ordered BeSn$_{0.5}$Ge$_{0.5}$SbAs (C2) by HISS => conduction-band effective mass 0.19 m_0
WTaGeSi$_3$ (Amm2) by r2SCAN => volumetric mass density 10.07 g cm⁻³, avg. NN distance r$_{NN}$ 2.650 angstrom, cell parameter a 4.623 angstrom, unit-cell edge length b 4.626 angstrom, unit-cell parameter c 8.044 angstrom, ⟨d$_{NN}$⟩ (Ta site, 10-fold coordination) 2.670 angstrom
BaAgSbSe3 (P21/m) by SevenNet-l3i5 (machine-learned potential) => compression modulus 32 GPa
ordered La$_3$Zn$_2$Al$_{0.5}$Ga$_{0.5}$ (I4/mmm) by WC (remark: doubtful: it includes the strain energy of another functional's geometry) => alloy formation enthalpy from the P4/mmm parent compounds La$_3$Zn$_2$Ga and La$_3$Zn$_2$Al 2.161 meV/atom
AgInTe$_2$ (P$\bar{4}$m2) by PBEsol => atomic volume 33.0 A^3/atom [observed: AgInTe2 (I-42d): volume = 33.02 Å³/atom (diffraction)]
Li$_2$HfCl$_6$ (R$\bar{3}$), ε_[11$\bar{2}$0] = -1%, uniaxial by r²SCAN+D3(BJ) => strain energy per atom 0.334 meV/atom, axial stress under uniaxial loading (tensile positive) -0.486 GPa
ordered Na$_{0.75}$Li$_{0.25}$HSe (P1) by r2SCAN => theoretical band-gap energy 3.20 eV
Li2PbTe3 (Imm2) by PET-OMat-S (machine-learned potential) => lowest optical-branch frequency at the BZ center (negative for an imaginary mode) 22.07 1/cm
Zn$_2$AlBiO$_6$ (R3) by r2SCAN (remark: without LO-TO splitting) => ω$_{max}$(Γ) 656 1/cm
Cu$_2$CoIrS$_4$ (Pm) by r2SCAN (remark: doubtful) => conduction-band effective mass 0.53 m_0
Ba4As2HBr (R-3m), -1.5% biaxial strain in the (0001) plane by SevenNet-0 (machine-learned potential) (remark: doubtful: it relaxed to a cell whose proportions differ from the given one's by over 8%; without LO-TO splitting) => ω$_{max}$(Γ) 614 1/cm
MnCoNi$_{10}$ (C2/m) by r²SCAN+rVV10 => near-Fermi-level density of states (DOS, window half-width ≈ 0.4 eV) 0.893 states/eV per atom, spin polarisation in the vicinity of the Fermi level -67.98 %, largest atomic spin magnetic moment 3.569 μ_B
ordered Ga$_{0.75}$Al$_{0.25}$P$_{0.5}$As$_{0.5}$ (R3m), +2% (11$\bar{2}$0) biaxial strain by LDA => theoretical band-gap energy 0.75 eV
SnSi2O6 (Ima2) by HSE06 => atomic volume 15.7 A^3/atom
HfGeO$_4$ (Pmmm) by PBEsol (remark: doubtful) => mean electronic dielectric constant ε$_∞$ 5.005, directionally averaged long-wavelength refractive index 2.237
ordered Na$_{0.5}$Li$_{0.5}$AlSe$_2$ (I$\bar{4}$) by PBEsol => hole effective mass m$_h$* harmonically averaged over directions 0.615 m_0, Voigt–Reuss–Hill shear modulus 11.70 GPa, VRH Young's modulus 31.49 GPa, elastic stiffness constant C$_{11}$ 60.37 GPa, elastic stiffness constant C$_{12}$ 24.81 GPa